At the PBEsol level, Mn2CoIn (space group F-43m) (+3.6% (001) biaxial strain, out-of-plane dimension fixed) (remark: doubtful) shows a net magnetic moment of 0.40 μB/atom. Experimentally, unstrained Mn2CoIn (F-43m) has a saturation moment per atom of 0.475 μB (polycrystal, 5 K, SQUID).
According to TM, BaRh2O6 (space group P-31m) has a volume of 14.7 Å³/atom.